First-principles data

compound & space group & system & expt. & functional & remark & result \\
\hline
Sn$_{5}$Ge$_{3}$ & No. 8 & ordering with Cm symmetry, 38% of pairs unlike & - & WC+SOC & - & theoretical VBM–CBM gap 0.00 eV \\
B$_{3}$PAs$_{2}$ & No. 44 & under biaxial strain of +0.8% in the (100) plane & - & DFT-r2SCAN & - & frequency of the lowest Γ-point optical mode (negative values denote imaginary frequencies) 190.3 cm^-1 \\
InCu$_{7}$O$_{4}$ & No. 10 & under 4 GPa & - & CHGNet 0.3.0 (machine-learned potential) & doubtful: it relaxed to a cell whose proportions differ from the given one's by over 8% & cell volume per atom 13.0 Å³/atom \\
K3TaNb2O9 & Cm & - & - & MACE-MPA-0 (machine-learned potential) & without LO-TO splitting & highest phonon wavenumber at q = 0 (without LO–TO splitting) 813 cm^-1 \\
TiCo$_{2}$Al & No. 123 & - & - & PW91 & - & D(E) averaged from about 0.2 eV below to about 0.2 eV above E$_{F}$ 0.657 states/eV per atom; average v$_{F}$ 2.738 10⁵ m/s \\
Cs$_{2}$HfCdBr$_{6}$ & No. 164 & - & - & DFT-PBEsol & - & E$_{f}$ -1.43 eV/atom \\
La2Mg17 & R-3m & - & - & PET-OMat-S (machine-learned potential) & - & Voigt–Reuss–Hill shear modulus 24.37 GPa; aggregate Young's modulus Y (VRH) 60.15 GPa; elastic stiffness constant C$_{11}$ 72.77 GPa; elastic stiffness constant C$_{12}$ 22.52 GPa; elastic stiffness constant C$_{13}$ 18.02 GPa; elastic stiffness constant C$_{33}$ 76.77 GPa \\
FePt2Ni & Cmmm & - & - & DFT-PBEsol & - & cell volume per atom 13.1 Å³/atom \\
trinickel silicide (Ni$_{3}$Si) & No. 221 & - & - & WC & doubtful & D(E) averaged from about 0.2 eV below to about 0.2 eV above E$_{F}$ 0.453 states/eV per atom \\
ZrFe$_{2}$C & No. 225 & - & - & MACE-MPA-0 (machine-learned potential) & - & cell volume per atom 11.3 Å³/atom \\
TaNbAsP & No. 44 & - & - & DFT-PBE & - & cell volume per atom 16.8 Å³/atom \\
orthorhombic lithium thioindate & - & - & highest zone-centre phonon = 400 cm⁻¹ (at room temperature, by infrared reflectivity, on a single crystal) & DFT-PBEsol & without LO-TO splitting & highest phonon wavenumber at q = 0 (without LO–TO splitting) 382 cm^-1 \\
B$_{2}$TaNbO$_{8}$ & No. 119 & uniaxial [110] strain of -1% & - & DFT-PBEsol & - & harmonic mean of the directional hole effective masses 1.880 m_0 \\
MoCrGe2S2 & P2/m & -1.5% biaxial strain in the (001) plane & - & DFT-PBEsol & - & theoretical VBM–CBM gap 0.00 eV \\
Pb$_{2}$HfTiO$_{6}$ & No. 25 & - & - & DFT-HSE06 & - & theoretical VBM–CBM gap 3.59 eV \\
zinc-blende AlP & F-43m & on the lattice of GaP & unstrained AlP (zincblende, F-43m): zone-centre TO phonon = 54.5 meV & DFT-PBE & without LO-TO splitting & highest phonon wavenumber at q = 0 (without LO–TO splitting) 428 cm^-1 \\